Simulation summary

Calculations on the band of the Si-H stretch of SiH bonded to three Si (2 modes per cell) at the reacting site after the step SiH3CH3(g) → SiH2CH3* + H* (at two bonded surface atoms (bare Si and bare Si)) on Si(110) surface with all other sites capped by H (in-plane cell area of 1.3 nm²) with r²SCAN+rVV10 (remark: the product may have lower forms) yield an intensity-weighted mean harmonic frequency of 2138 cm-1, an anharmonic frequency (Morse estimate) of 2058 cm-1 and a harmonic frequency ω of the deuterated analog (D for H) of 1538 cm-1.
Calculations on the reaction C3H9OSi* + H2 → C3H10OSi + H* at a full inhibitor layer of (dimethylamino)trimethylsilane (bound by SiMe3(NMe2) + H* → SiC3H9* + C2H7N; 2.5 per nm²) on OH-terminated amorphous HfO2 (6.7 OH nm⁻²) (A = 1.19 nm² per cell) with rev-vdW-DF2//r²SCAN+rVV10 (remark: r2SCAN+rVV10 missed its lab check on layers' densities and losses; one patch of a glass that a learned potential made) yield an activation barrier relative to the adsorbed state of 1.66 eV, a ΔETS (vs. separated reactants) of 1.53 eV, an energy of the adsorbed products relative to the separated reactants of 1.52 eV, a ΔE, separated reactants → separated products of 1.93 eV and a desorption energy E_des of the gas-phase product of 0.42 eV.
Calculations on an O atom (bonded to 3 In and 1 Zn; 3.29 Å from the defect) at an O vacancy (charge +2; the missing O was bonded to 3 In and 1 Zn; nearest metals In at 2.4 Å, In at 2.6 Å, Zn at 2.6 Å, In at 2.7 Å and In at 3.3 Å) in amorphous InGaZnO_x (In/Ga/Zn molar ratio 4/1/1) with LAK on r²SCAN geometries (remark: such values missed their lab check; a learned potential made the glass) yield an electric quadrupole coupling constant C_Q of the O-17 nucleus of 2.53 MHz.
With DFT (r2SCAN), we obtain for strontium silver silicide (SrAg2Si2) (space group I4/mmm, No. 139) a cell length a of 4.3863 angstrom and a c-axis lattice parameter of 10.4971 angstrom. Measurements on it find a = 4.383, c = 10.464 Å (X-ray powder diffraction).
With hybrid DFT (HSE06), we obtain for an As dopant on an Y site (AsY) in trigonal yttrium oxyfluoride (remark: the host's gap may be too narrow) an E(+2/0) - E_VBM of 2.66 eV, an E_CBM - E(+2/0) of 3.97 eV, an E(0/-2) - E_VBM of 4.86 eV and an E_CBM - E(0/-2) of 1.76 eV.
With ωB97M-V//r²SCAN+rVV10, we obtain for HCl adsorbed on α-cristobalite SiO2(101) with 4.9 NH2 per nm² (coverage 0.61 per nm², reacted: split into Cl (unbound) and H (on N), 1 Cl-H bond opened) (remark: not checked against measurements; the surface is metastable, as it has a lower form; other products may be lower) a reactive adsorption energy E_ads vs. gas-phase adsorbate (more negative = stronger binding) of -0.62 eV.
Calculations on polar orthorhombic (space group No. 29) HfO2 with Zr on 75% of cation sites, the dopants arranged to fill adjacent cation planes normal to c in turn (mechanically free Zr24Hf8O64 cell, single-domain switching by way of Pbcm, oxygen traversing the cation layers) with DFT-PBEsol (remark: the same calculation in r2SCAN+rVV10 missed its lab check; real films switch at far lower fields) yield an intrinsic coercive field from max. dE/dP along the path, forward switching of 15.3 MV/cm and an Ec (intrinsic, max. path slope, backward) of 15.2 MV/cm.
Calculations on the reaction Mo(N(CH3)2)(NH2)* → Mo(NH2)* + N(CH3)2* on Mo/N-terminated β-Mo2N(001) with RPBE//rev-vdW-DF2 (remark: the saddle has no imaginary mode on a rigid slab; an earlier saddle may be higher) yield an activation energy (Ea) relative to the adsorbed reactant state of 1.37 eV.